Calculated properties

According to PBE, Te in Pm-3m, no. 221 has a signed distance to the hull of all other phases (positive above) of 44 meV atom⁻¹ and a N(EF) of 0.60 per eV per atom.
According to r2SCAN, harmonic, K3Ca2La3S8 in R-3m, no. 166 (element: Ca) has a softest optical mode frequency at the Γ point (r2SCAN, negative for an unstable mode) of 73 cm⁻¹, a highest zone-centre mode frequency from r²SCAN, neglecting LO–TO splitting of 272 cm⁻¹, an ω_min at cell-doubling q-points (r2SCAN, negative if imaginary) of 53 cm⁻¹, a largest imaginary phonon frequency (r2SCAN, given as negative, 0 if none) of 0 cm⁻¹, an ω_max (r2SCAN) of 303 cm⁻¹ and a centre of gravity of the r²SCAN vibrational density of states of 162 cm⁻¹.
According to r²SCAN, AuTaO4 in C2/c, no. 15 has a ρ_calc of 9.09 g/cm^3, a signed distance to the hull of all other phases (positive above) of 55 meV atom⁻¹ and a cohesion energy of 5.60 eV/atom.
According to r²SCAN, GdBiThO2 in I4mm has a ρ_calc of 10.11 g/cm^3, a signed distance to the hull of all other phases (positive above) of 34 meV atom⁻¹ and a cohesion energy of 6.50 eV/atom.
At the r2SCAN+rVV10 level, BiCdO2Cl in P4mm, no. 99 shows a formation energy of -1.40 eV/atom.
According to r²SCAN, B20 RhGe in P213, no. 198 has a theoretical bandgap of 0.00 eV. Experiment gives it a band gap of 0 eV (a metal, no gap).
At the r2SCAN+rVV10 level, Tl2SiCl6 in Fm-3m, no. 225 shows a net magnetization of 0.00 μB/atom.
According to r²SCAN, Bi2RuOsO8 in P-1, no. 2 has a ρ_calc of 9.24 g/cm^3, a signed distance to the hull of all other phases (positive above) of -2 meV atom⁻¹, a cohesion energy of 4.70 eV/atom and a N(EF) of 0.06 per eV per atom.
At the PBE level, Nb4MoOs3 in Im-3m, no. 229 shows a ρ_calc of 13.22 g/cm^3, a cohesion energy of 7.64 eV/atom and a N(EF) of 0.86 per eV per atom.
At the r²SCAN level, NaAu3 in R-3m, no. 166 shows a ρ_calc of 12.56 g/cm^3, a signed distance to the hull of all other phases (positive above) of 8 meV atom⁻¹, a cohesion energy of 3.13 eV/atom and a N(EF) of 0.23 per eV per atom.
At the r2SCANh level, Cu4TiS4 in I-42m, no. 121 shows a theoretical bandgap of 2.24 eV.
At the r2SCAN+U level, Pb5Mn2O9 in Cm, no. 8 (remark: the magnetic order is undecided) shows a net magnetization of 0.00 μB/atom.